PdAu$_{2}$Zn$_{2}$ intermetallic in R-3m, at p = 3 GPa | vdW-DF-cx | average DOS within approximately ±0.2 eV of the Fermi level 0.218 states/eV per atom
RbCu3O2 in P-3m1 | DFT-HSE06 | volume per atom 21 Å³/atom
CaBeGe (calcium beryllium germanide) in F-43m | DFT-PBEsol | volume per atom 20 Å³/atom
wurtzite MgTe, ε$_{biax}$ = +0.75% in the (0001) plane | PET-OMAD-S+D3(BJ) (machine-learned potential) | volume per atom 32 Å³/atom; vs experimental value: unstrained MgTe (P63mc): volume 33.00 Å³/atom (diffraction)
Hf$_{4}$ZnC$_{2}$P in P-6m2 | MACE-MPA-0 (machine-learned potential) | Hill-averaged shear modulus G$_{H}$ 82.86 GPa | E$_{VRH}$ 203.8 GPa | elastic stiffness c11 254.6 GPa | elastic stiffness c12 90.29 GPa | elastic stiffness c13 69.70 GPa | elastic stiffness c33 181.9 GPa
Hg4CdSeTe4 in R3m, on the lattice of Hg4ZnSeTe4 | DFT-r2SCAN | lowest optical phonon frequency at Γ (imaginary shown as negative) 13.19 cm⁻¹
Ti$_{3}$Pt$_{3}$Ge$_{2}$Sn in I-4m2 | WC | volume per atom 18 Å³/atom
InAl3Sb2P2 in P3m1, +1% uniaxial strain along [1-100] | DD-RSH-CAM | theoretical E$_{g}$ 0.7 eV
Ga$_{4}$NP$_{2}$Sb in Pmm2 | HISS+SOC | volume per atom 19 Å³/atom
BaBi$_{2}$O$_{4}$ (barium bismuth oxide) in C2/m, ε$_{biax}$ = +2.4% in the (100) plane | rVV10 (remark: without LO-TO splitting) | maximum zone-center phonon frequency (no LO-TO splitting) 620 cm⁻¹
HfZrRu2Sn2 in P-4m2 | PET-OMAD-S (machine-learned potential) | lowest optical phonon frequency at Γ (imaginary shown as negative) 64.27 cm⁻¹
Si4C3Ge in Pmm2, +2% biaxial strain in the (001) plane, other dimensions held | DFT-r2SCAN | average DOS within approximately ±0.2 eV of the Fermi level 0.093 states/eV per atom | mean in-plane stress (negative in compression) 6.874 GPa